DFT results

Q: What does r²SCAN give for LaAuZnSb2 [P3m1]?
A: The average volume per atom is 27.9 A^3/atom.

Q: What does HSE give for PtCu6 [R-3]?
A: The lowest ω_opt(Γ) (< 0 if imaginary) is 111.6 cm-1.

Task: estimate the HSE result for orthorhombic ZrTaPt₈ [Cmmm] (remark: doubtful: the k-mesh, or the interpolation on it, may be too coarse).
Answer: D(E) averaged from about 0.2 eV below to about 0.2 eV above EF 0.758 states/eV per atom

Q: What does r²SCAN give for monoclinic BaAs₂O₆ [C2/c] (+0.75% [001] uniaxial strain) (remark: doubtful)?
A: The hole effective mass (harmonic mean over directions) is 2.047 m₀.

Q: What does PBEsol+SOC give for tetragonal NpSn₃ [P4/mmm] (biaxially strained by +1.5% in the (100) plane, cell otherwise fixed)?
A: The net magnetization is 0.00 μB/atom.

Task: estimate the r²SCAN result for cubic CuVO₃ [Im3̄] (-0.8% equibiaxial strain in (111)).
Answer: D(E) averaged from about 0.4 eV below to about 0.4 eV above EF 0.489 states/eV per atom, strain-induced change in total energy 1.555 meV/atom and half-trace of the in-plane stress tensor (compression negative) -3.048 GPa

Q: What does WC give for tetragonal HfMn₂Cu [P4/mmm]?
A: The D(E) averaged from about 0.2 eV below to about 0.2 eV above EF is 1.083 states/eV per atom, the average vF is 2.389 10⁵ m/s, the spin polarization near EF is -52.93 % and the largest local spin magnetic moment μ_spin is 2.344 μB.

Q: What does HSE give for orthorhombic NaSbTe₂ [Fdd2] (remark: doubtful: the cells may differ in a second way, such as a distortion that only some of them made, so their differences needn't come from the stated change)?
A: The theoretical bandgap is 1.14 eV.
When NaSbTe2 (alloy, Fm-3m) is measured, the band gap is 0.47 eV.

Q: What does HSE give for Mg2SnSi2O8 [C2/m] (on the lattice of Mg2SnGe2O8)?
A: The theoretical smallest valence-to-conduction band gap at the same k-point is 5.118 eV.

Q: What does HSE give for α-NbO₂ (at p = 1.5 GPa)?
A: The theoretical smallest valence-to-conduction band gap at the same k-point is 1.609 eV.

Task: estimate the PET-OMat-S (machine-learned potential) result for monoclinic CePd₂Al₃In₅ [Cm] (-3% equibiaxial strain in (100)).
Answer: average volume per atom 21.1 A^3/atom

Q: What does GGA-PBEsol give for EuHg [Pm-3m]?
A: The net magnetization is 3.50 μB/atom.

Task: estimate the PBEsol+DMFT result for hexagonal NbCo₂ [P6₃/mmc] (-3% equibiaxial strain in (101̄0)).
Answer: theoretical bandgap 0.00 eV
In experiments on unstrained NbCo2 (MgCu2 type, Fd-3m), the band gap is 0 eV (a metal, no gap).

Q: What does GGA-PBEsol give for tetragonal Rb₂NaNbO₄ [I4̄2m]?
A: The stiffness matrix element C33 is 82.45 GPa, the stiffness matrix element C44 is 0.70 GPa and the isotropic Poisson ratio (VRH) is 0.432.

Task: estimate the rVV10 result for beta-SnSe (biaxially strained by +3% in the (001) plane, cell otherwise fixed).
Answer: effective mass of electrons 0.11 m₀

Task: estimate the HSE result for cubic CaTiF₆ [Fm3̄m] (remark: doubtful: it includes the strain energy of another functional's geometry).
Answer: formation enthalpy -3.83 eV per atom

Task: estimate the GGA-PBEsol result for rhombohedral CsLaSeTe [R3m] (keeping the CsLaSTe lattice).
Answer: theoretical bandgap 1.46 eV

Task: estimate the MS-B86bl result for orthorhombic ordered CsMg₀.₅Cd₀.₅Sb₀.₇₅As₀.₂₅ [Fmm2] (at p = 0.5 GPa).
Answer: effective mass of electrons 0.19 m₀

Q: What does HSE give for monoclinic K₂PbCd₂Te₄ [C2/m] (-1% [100] uniaxial strain)?
A: The theoretical bandgap is 1.80 eV.

Task: estimate the PET-OMat-S (machine-learned potential) result for hexagonal TiNi₅ [P6₃/mmc].
Answer: formation enthalpy -0.19 eV per atom

Task: estimate the LDA result for triclinic C₄H₈N₂O₂Se [P1̄].
Answer: hole effective mass (harmonic mean over directions) 3.607 m₀

Task: estimate the r²SCAN result for TaW2Al6 [C222].
Answer: optical reflectivity at a wavelength of 589 nm 49.09 %, 589 nm refractive index 2.692, imaginary refractive index (589 nm) 2.743, 193 nm refractive index 2.248 and imaginary refractive index (193 nm) 3.207

Task: estimate the GGA-PBEsol result for orthorhombic PtCuF₄ [Immm] (remark: doubtful).
Answer: ρ 7.122 g/cm^3

Task: estimate the HSE result for cubic Cs₂KYBr₆ [Fm3̄m] (+1.2% equibiaxial strain in (001)).
Answer: ρ 3.405 g/cm^3, average nearest-neighbor distance 3.106 Å, shortest K–X distance (X in the first shell) 3.138 Å, maximum first-shell bond length around potassium 3.210 Å and ε⊥ (normal to the (001) plane) -0.342 %